DFT results

Calculations on B1 RbF with AM05 yield a theoretical band gap of 5.84 eV. As measured, it has a band gap of 10.4 eV.
With LAK, we obtain for a sheet of BN a theoretical band gap of 5.06 eV.
With revPBE+D3(BJ), we obtain for cubic LuH<sub>2</sub>(110) (10.6 Å film) a theoretical band gap of 0.00 eV. As measured, bulk LuH2 (Fm-3m) has a band gap of 0 eV (a metal, no gap).
With GGA-PBE, we obtain for the (11-20) surface of Cd2SSe (P3m1) (4.3 Å film) a theoretical band gap of 2.22 eV.
Calculations on ordered In<sub>0.5</sub>Al<sub>0.5</sub>P<sub>0.5</sub>As<sub>0.5</sub>(11-20) (P3m1, #156) (8.1 Å film) with HSE06@PBE yield a theoretical band gap of 2.11 eV.
With HSE, we obtain for Hg2 S2 Te1 Zn1(100) (Imm2, #44) (8.6 Å film) a theoretical band gap of 2.03 eV.
With HSE06@PBE, we obtain for ordered Cd<sub>0.5</sub>Zn<sub>0.5</sub>Te(11-20) (P3m1, #156) (4.5 Å film) a theoretical band gap of 3.14 eV.
With r²SCAN, we obtain for a freestanding sheet of Al2 Cl5 F1 a theoretical band gap of 6.23 eV.
With DFT-LDA, we obtain for Ti5NiBPbSi (Pm) a theoretical band gap of 0.00 eV.
Calculations on a (110) film of CsI (about 11 Å thick, with K for the outermost Cs) with HSEsol yield a theoretical band gap of 4.23 eV.
With rev-vdW-DF2, we obtain for a freestanding sheet of ordered GeS<sub>0.5</sub>Se<sub>0.5</sub> (P2<sub>1</sub>/m, #11) (2 layers) a theoretical band gap of 1.13 eV. Measurements on bulk GeS0.5Se0.5 (alloy, Pnma) find a band gap of 1.38 eV (polarised absorption and photoreflectance).
Calculations on Li4 P2 Sr1(10-10) (R-3m, #166) (3.7 Å film) with GGA-PBE yield a theoretical band gap of 0.00 eV.
Calculations on Ge3Si3N8 (R-3m) with HSE03 yield a theoretical band gap of 2.65 eV.
With r²SCAN, we obtain for CuPt-ordered InAs<sub>0.5</sub>Sb<sub>0.5</sub>(11-20) (4.5 Å film) a theoretical band gap of 1.56 eV. When InAs0.5Sb0.5 (alloy, zinc blende, F-43m) is measured, the band gap is 0.11 eV (film, 5 K, magneto-infrared transmission).
Calculations on Al1 In1 O3 (R3c, #161) with HSE06@PBE yield a theoretical band gap of 3.86 eV.
Calculations on O4 Si1 Zr1(110) (F-43m, #216) (11.7 Å film) with GGA-PBE yield a theoretical band gap of 1.00 eV. In experiments on bulk O4 Si1 Zr1 (amorphous), the band gap is 6.0 eV.
With GGA-PBE, we obtain for Si3C2Ge (C2221) a theoretical band gap of 0.35 eV.
With HSE, we obtain for Cu1 F4 Zn1 (I4/mcm, #140) a theoretical band gap of 5.02 eV.
With PBE0, we obtain for HfPtS4 (C2/m) a theoretical band gap of 1.92 eV.
Calculations on the (11-20) surface of GaScN2 (R3m) (8.3 Å film) with GGA-PBEsol yield a theoretical band gap of 1.57 eV.
Calculations on Ga1 O6 Sr2 Ta1 (P4/mcc, #124) with HSE06@PBE yield a theoretical band gap of 5.11 eV.
With GGA-PBE, we obtain for TiZrO4 (Pc) a theoretical band gap of 2.89 eV. In experiments on TiZrO4 (alloy, Pbcn), the band gap is 3.65 eV (diffuse reflectance at room temperature).
With DFT-LDA, we obtain for a freestanding sheet of Ge1 P1 (C2/m, #12) (2 layers) a theoretical band gap of 0.66 eV. When bulk Ge1 P1 (C2/m) is measured, the band gap is 0.9 eV.
With PBEsol+D3(BJ), we obtain for a freestanding sheet of Bi1 Sb1 Se2 Te1 (P2/m, #10) (2 layers) a theoretical band gap of 0.54 eV. In the lab, bulk Bi1 Sb1 Se2 Te1 (alloy, R-3m) shows a band gap of 0.16 eV (300 K, onset of infrared transmittance).
With DFT-LDA, we obtain for rhombohedral WS<sub>2</sub> a theoretical band gap of 0.83 eV. Experiment gives it an optical gap of 2.07 eV (3R).
With GGA-PBE, we obtain for marcasite-type FeSe<sub>2</sub>(100) (9.4 Å film) (remark: doubtful) a theoretical band gap of 0.00 eV. When bulk FeSe2 (orthorhombic, Pnnm) is measured, the band gap is 1.0 eV.
Calculations on ordered In<sub>0.375</sub>Ga<sub>0.25</sub>Al<sub>0.375</sub>N (Cm, #8) with HSEsol yield a theoretical band gap of 2.06 eV.
Calculations on the (001) surface of MnP-type IrSi (Pnma) (12.6 Å film) with GGA-PBE yield a theoretical band gap of 0.00 eV.
Calculations on α-CdP<sub>2</sub> with PBE+D3(BJ) yield a theoretical band gap of 1.47 eV. In experiments on CdP2 (P43212), the band gap is 2.02 eV (single crystal, 293 K).
With GGA-PBE, we obtain for HfWIr2O8 (Pmmm) a theoretical band gap of 0.00 eV.
Calculations on ordered Mg<sub>0.25</sub>Cd<sub>0.5</sub>Zn<sub>0.25</sub>Te(010) (Cm, #8) (4.6 Å film) with GGA-PBE yield a theoretical band gap of 2.21 eV.
Calculations on ordered Cd<sub>0.5</sub>Zn<sub>0.5</sub>Se(11-20) (P3m1, #156) (8.4 Å film) with GGA-PBE yield a theoretical band gap of 1.72 eV. When bulk Cd0.5Zn0.5Se (alloy, F-43m) is measured, the band gap is 2.1 eV (experimental value quoted from Adachi's 2009 compilation).